HSE06 run on CaMnCr4Se8 [F-43m], +1% strain along the [111] axis, no transverse cell relaxation finished: largest on-site spin moment = 4.569 μB, strain energy = 0.745 meV per atom, uniaxial normal stress (compression negative) = 1.030 GPa
LDA+U run on NaDyS2 [R-3m] finished: largest on-site spin moment = 4.945 μB
AM05+U+SOC run on CoSiSO2 [Pmc2_1], at a pressure of 4 GPa finished: largest on-site spin moment = 2.533 μB, maximum on-site orbital magnetic moment (absolute value) = 0.138 μB
PBEsol+SOC run on GdScO2 [R-3m], with the lattice vectors of LuScO2 finished: largest on-site spin moment = 6.705 μB, maximum on-site orbital magnetic moment (absolute value) = 0.030 μB
LDA (VWN) run on MgVI4 [R-3m], +3.6% uniaxial strain along [11-20] finished: largest on-site spin moment = 2.704 μB
r2SCAN+D3(BJ) run on GeCu2O4 [C2/c], uniaxially strained by -1.2% along [100] finished: largest on-site spin moment = 0.685 μB [expt.: unstrained GeCu2O4 (I41/amd): ordered moment 0.89 μB (for Cu, 2 K, neutron powder diffraction)]
r2SCAN run on γ-nickel orthosilicate, (110) biaxial strain, ε = +0.8% finished: largest on-site spin moment = 1.684 μB, strain energy = 1.440 meV per atom, average in-plane normal stress (+ tensile, − compressive) = 3.076 GPa [expt.: unstrained Ni2SiO4 (Pnma): ordered moment 2.03 μB (for Ni, 2 K, neutron powder diffraction)]
r2SCAN run on FeTaO4 [I-4m2], -3.6% biaxial strain in the (001) plane, other dimensions held (remark: doubtful: the result may have an error that comes from the set-up or the analysis) finished: largest on-site spin moment = 3.851 μB [expt.: unstrained FeTaO4 (P42/mnm): ordered moment 2.96 μB (for Fe, 77 K)]
LDA+U run on FeAsF6 [R-3] (remark: not the ground state) finished: largest on-site spin moment = 4.206 μB
AM05 run on Na3MnH6 [R-3] finished: largest on-site spin moment = 2.125 μB
LDA run on Rb2MnCl4 [I4/mmm] finished: largest on-site spin moment = 4.212 μB [expt.: ordered moment 4.4 μB (tetragonal, for Mn, 4.2 K)]
HSE06 run on cesium hexafluoroosmate(V) [R-3m] finished: largest on-site spin moment = 1.728 μB
HSE06 run on gadolinium scandate [Pnma], -3% strain along the [001] axis, no transverse cell relaxation finished: largest on-site spin moment = 6.921 μB, strain energy = 10.84 meV per atom, uniaxial normal stress (compression negative) = -9.318 GPa
PBEsol run on LiRuF6 [P312], -1.2% biaxial strain in the (0001) plane finished: largest on-site spin moment = 1.715 μB, strain energy = 0.626 meV per atom, average in-plane normal stress (+ tensile, − compressive) = -0.708 GPa
PBEsol+SOC run on iron tetrafluoride [Cmmm], uniaxially strained by -0.75% along [100] (remark: not the ground state) finished: largest on-site spin moment = 3.162 μB, maximum on-site orbital magnetic moment (absolute value) = 0.005 μB
HISS run on Sr2FeAuP2 [P-6m2] (remark: not the ground state) finished: largest on-site spin moment = 3.247 μB
SCAN run on LaFeF6 [Fm-3m], (110) biaxial strain, ε = +1.6% finished: largest on-site spin moment = 4.307 μB
r2SCAN run on La2Mn2O3S2 [I4/mmm], with the lattice vectors of La2Fe2O3S2 finished: largest on-site spin moment = 4.137 μB
mBJ run on defect chalcopyrite manganese gallium selenide, (001) biaxial strain, ε = -1.2% finished: largest on-site spin moment = 4.244 μB [expt.: unstrained MnGa2Se4 (I-4): ordered moment 4.8 μB (for Mn, neutron powder diffraction at 4.2 and 3 K)]
r2SCAN run on InMnGaF6 [P312], (0001) biaxial strain, ε = +3% finished: largest on-site spin moment = 4.467 μB, strain energy = 8.303 meV per atom, average in-plane normal stress (+ tensile, − compressive) = 2.719 GPa
r2SCAN run on CrNiF6 [R-3] finished: largest on-site spin moment = 1.824 μB
N12 run on PbMnF6 [R-3m] finished: largest on-site spin moment = 2.619 μB
HSE06 run on MnZnCl2 [C2/m] (remark: doubtful: it relaxed to a cell whose proportions differ from the given one's by over 8%) finished: largest on-site spin moment = 4.614 μB
r2SCAN run on wolframite-type nickel molybdate [P2/c], (010) plane strained biaxially by +2%, remaining dimensions unchanged (remark: not the ground state) finished: largest on-site spin moment = 1.671 μB, strain energy = 10.07 meV per atom, average in-plane normal stress (+ tensile, − compressive) = 7.318 GPa [expt.: unstrained NiMoO4 (C2/m): ordered moment 1.62 μB (for Ni, 1.5 K, neutron powder diffraction)]
MS1 run on NaRuF6 [R-3], (0001) biaxial strain, ε = -1% finished: largest on-site spin moment = 2.171 μB, strain energy = 0.591 meV per atom, average in-plane normal stress (+ tensile, − compressive) = -0.071 GPa
r2SCAN run on ilmenite-type MnNiO3 [R-3], -1% biaxial strain in the (0001) plane finished: largest on-site spin moment = 2.529 μB, strain energy = 2.419 meV per atom, average in-plane normal stress (+ tensile, − compressive) = -4.199 GPa [expt.: unstrained MnNiO3 (R-3): ordered moment 2.2 μB (for Mn, neutron diffraction)]
vdW-DF-C09 run on copper metasilicate [Pmma], (001) plane strained biaxially by +1%, remaining dimensions unchanged (remark: not the ground state) finished: largest on-site spin moment = 0.001 μB
r2SCAN run on Sr2MnO2Cl2 [I4/mmm], uniaxially strained by +1.6% along [001] finished: largest on-site spin moment = 4.227 μB, strain energy = 1.018 meV per atom, uniaxial normal stress (compression negative) = 1.020 GPa
r2SCAN+D3(BJ) run on α-O [C2/m], at 1.5 GPa finished: largest on-site spin moment = 0.659 μB
r2SCAN run on CeSH [P63/mmc], on the lattice of CeSeH finished: largest on-site spin moment = 0.923 μB
OFR2 run on Ni2VPO7 [Cm] finished: largest on-site spin moment = 1.624 μB
r2SCAN+rVV10 run on LiFe2IO6 [R3] finished: largest on-site spin moment = 3.900 μB